First-principles data

MACE-MPA-0+D3(BJ) (machine-learned potential) run on Al1 Ga1 N1 P1 (P3m1, no. 156) finished: lowest optical phonon at the zone centre (negative if imaginary) = 114.3 cm⁻¹
r2SCAN run on Ni3In2Se2 (R-3m), at 8 GPa finished: lattice constant a = 5.269 Å, lattice constant c = 13.83 Å, density = 8.445 g/cm³, mean distance to the nearest neighbour = 2.378 Å, shortest distance from Se to its first shell of neighbours = 2.250 Å, longest distance from Se to its first shell of neighbours = 2.250 Å; vs expt.: Ni3In2Se2 (R-3m) at ambient pressure: a = 5.42, c = 14.214 Å (powder XRD)
PBEsol+SOC run on Au1 Co4 Sc1 (F-43m, no. 216) finished: net moment = 0.9 μB/atom
r2SCAN run on Au1 Ba4 Cu1 Mg2 Sn4 (Imm2, no. 44) finished: energy of formation = -0.6 eV/atom
r²SCAN-L run on Ge2 La2 O1 Y2 (I4/mmm, no. 139) (remark: doubtful: the average over energy may be far from the value at the Fermi level itself, and can even change the other way) finished: density of states within about 0.2 eV of the Fermi level = 0.993 states/eV per atom
PBEsol run on Ag1 In1 Mg2 Se4 (I-42m, no. 121) finished: volume = 27 Å³/atom
LDA run on Cu2 Mo1 Ni1 (P4mm, no. 99) finished: bulk modulus = 235 GPa
HSE06+D3(BJ) run on InGeS3 (C2/m), -1% biaxial strain in the (001) plane finished: calculated smallest direct gap = 1.931 eV
HSE06 run on Au4 Si1 (I-42m, no. 121), uniaxial strain ∥ [110]: -4.5%, transverse dimensions constant finished: lowest optical phonon at the zone centre (negative if imaginary) = 33.72 cm⁻¹
HSE06 run on Ni2 O7 Pb1 Sn2 (I4/mmm, no. 139), keeping the BaNi₂Sn₂O₇ lattice finished: mean distance to the nearest neighbour = 2.121 Å, mean distance from the Pb site to its 12 nearest neighbours = 2.931 Å
HISS run on PdPtAgGa (I4/mmm) finished: density of states within about 0.2 eV of the Fermi level = 0.205 states/eV per atom
PBEsol run on O8 Sr6 Zr1 (Fm-3m, no. 225) finished: shear modulus (Hill average) = 58.51 GPa, Young's modulus (Hill average) = 145.1 GPa, elastic constant C11 = 176.7 GPa, elastic constant C12 = 51.11 GPa, elastic constant C44 = 55.84 GPa